Task: estimate the r2SCAN+rVV10 result for alpha-VSO5 (ferromagnetic).
Answer: largest spin moment on one atom 1.048 μB

Q: What does r2SCAN give for Li2CoO2F (P-3m1)?
A: The largest spin moment on one atom is 0.000 μB.

Q: What does WC give for LuVO3 (Pm-3m) (remark: doubtful)?
A: The largest spin moment on one atom is 0.396 μB.
In experiments on LuVO3 (Pnma), the ordered moment is 1.2 μB (single crystal, for V, single-crystal neutron diffraction and spherical neutron polarimetry).

Q: What does PBEsol+U give for Hf2TiVO8 (P-42m) (in the unit cell of Hf2ZrTiO8)?
A: The largest spin moment on one atom is 1.036 μB.

Q: What does LDA give for chromia (R-3c)?
A: The largest spin moment on one atom is 2.189 μB.
As measured, it has an ordered moment of 2.8 μB (for Cr, 4.2 K).

Task: estimate the PBE result for Na2FeCdAs2 (P-4m2) (ferromagnetic (100) planes stacked antiferromagnetically).
Answer: largest spin moment on one atom 2.978 μB

Task: estimate the PBEsol result for rubidium tetrachlorocuprate (Cmce).
Answer: largest spin moment on one atom 0.475 μB

Task: estimate the PBEsol result for SnCu3Hf4O12 (Im-3).
Answer: largest spin moment on one atom 0.578 μB

Q: What does PBEsol give for Mn2Cu3Ni3 (P-4m2)?
A: The largest spin moment on one atom is 3.543 μB.

Q: What does HSE03 give for LiCo2O4 (Imma) (remark: not the ground state)?
A: The largest spin moment on one atom is 2.983 μB.

Task: estimate the PBE+U result for Rb2K2Ni3O6 (C2/m).
Answer: largest spin moment on one atom 1.000 μB

Task: estimate the r2SCAN result for a freestanding sheet of cobalt chloride.
Answer: largest spin moment on one atom 2.632 μB

Task: estimate the PBE result for Pb2FeNbO6 (Fm-3m) (ferromagnetic (111) planes stacked antiferromagnetically).
Answer: largest spin moment on one atom 4.021 μB
As measured, PbFe0.5Nb0.5O3 (alloy, rhombohedral perovskite, R3) has an ordered moment of 0.8 μB (polycrystal, for Fe, 77 K, neutron diffraction).

Task: estimate the r2SCAN result for CsVBr3 (P6_3/mmc) ((10-10) in-plane biaxial strain of +1.5%) (remark: not the ground state).
Answer: largest spin moment on one atom 2.583 μB, energy relative to the unstrained cell 1.645 meV/atom and mean in-plane stress, positive in tension 0.521 GPa
In the lab, unstrained CsVBr3 (CsNiCl3 type, P63/mmc) shows an ordered moment of 1.87 μB (for V, neutron diffraction).

Q: What does PBE+U give for SrMn2O5 (C2)?
A: The largest spin moment on one atom is 3.310 μB.

Q: What does PBE give for Na2NiO2 (P-3m1)?
A: The largest spin moment on one atom is 1.039 μB.